Calculated properties

Al6MgNaTe10 (P1, triclinic); r2SCAN+rVV10; B_0: 22 GPa
K2Cr4O13 (potassium tetrachromate) (P21/c, monoclinic); r2SCAN meta-GGA; B_0: 17 GPa
InBO3 (indium borate) (P63/m, hexagonal); r2SCAN meta-GGA; B_0: 170 GPa [expt.: InBO3 (R-3c): bulk modulus 158 GPa (synchrotron powder XRD in a diamond anvil cell at room temperature)]
Li3SiS (R-3m, rhombohedral); r2SCAN meta-GGA; B_0: 45 GPa